Computed values

[r2SCAN] BaAu₃Ge (P4mm, No. 99): net magnetization = 0.0 Bohr magnetons per atom
[r2SCAN] Na2SO4 (Cmcm): electronic part of the relative permittivity (εel) = 2.22, lowest optic-mode frequency ω_opt,min = 28 cm-1, maximum zone-center phonon frequency with LO-TO splitting = 1224 cm-1
[r²SCAN+rVV10] Cs₂BiCl₃F₂ (Cmcm, No. 63): atomic volume = 28 A^3/atom
[r²SCAN+rVV10] NaSn₂Cl₅ (I4/mcm, No. 140): ΔHf = -1.4 eV/atom
[r2SCAN] Li2Ni4GeSi (P4/mmm): net magnetization = 0.0 Bohr magnetons per atom
[optB86b-vdW] NbO₂Cl (P2₁/m, No. 11): ΔHf = -2.4 eV/atom
[r2SCAN] NaReO₄ (I4₁/a, No. 88): atomic volume = 14 A^3/atom
[r2SCAN] Mg5Ga3Sn (Amm2): net magnetization = 0.0 Bohr magnetons per atom
[r²SCAN+rVV10] BaZr(PO₄)₂ (P3̄m1, No. 164): net magnetization = 0.0 Bohr magnetons per atom
[r2SCAN] CaAs3 (C2/m): atomic volume = 23 A^3/atom; vs expt.: CaAs3 (P-1): volume 22.86 Å³/atom (diffraction)
[r2SCAN] BaZnO₂ (P3₁21, No. 152): energy above the convex hull of competing phases = -11 meV atom⁻¹
[r2SCAN] Ba2LaNi (P-3m1): mass density = 4.53 g/cm3, E_coh = 3.26 eV/atom, density of states at the Fermi energy = 1.17 per eV per atom
[the learned potential PET-MAD, at its own relaxed structure and not DFT's] BiAcI (P4/nmm, No. 129): volume V after geometry optimisation with a machine-learned force field = 38.21 A^3/atom, E_f (MLIP energies, MLIP-relaxed geometries) = -1.221 eV/atom, machine-learned force field energy above the hull of competing phases at MLFF-optimised geometries = 96 meV atom⁻¹
[r2SCAN] Mn₂NbGe (I4/mmm, No. 139): atomic volume = 15 A^3/atom
[r2SCAN] Ba₂Mn₂SbPF₂ (P4mm, No. 99) (remark: or more): effective hole mass mh* along the direction of largest mass = 50 m_e
[r2SCAN] Cs2ZnSnSe4 (I-42m): atomic volume = 33 A^3/atom
[PBEsol] Rb₂(N₃)Br (I4/mmm, No. 139): atomic volume = 24 A^3/atom
[phonons alone in r²SCAN, at 300 K] Sr2GeTe (Cmcm): r2SCAN electron mean free path at room temperature = 14.5 nm
[r²SCAN+rVV10] tetragonal Ag₂CdI₄ (I4̄2m, No. 121): atomic volume = 37 A^3/atom
[HSE06] CaGa2Br5Cl (Pnma): calculated band-gap energy = 4.5 eV
[r2SCAN] Pd₃Sb (Fm3̄m, No. 225): atomic volume = 16 A^3/atom
[HSE06] monoclinic BiScO₃: calculated direct band gap = 4.16 eV, calculated fundamental gap including spin–orbit effects = 3.71 eV, mass density = 7.27 g/cm3, energy above the convex hull of competing phases = 36 meV atom⁻¹
[r²SCAN, averaged at 300 K] Tl₂Si₄O₉ (P6₃/m, No. 176): mean hole effective mass mh* = 1.43 m_e
[r2SCAN] Ca3PtAu4 (P-6): atomic volume = 22 A^3/atom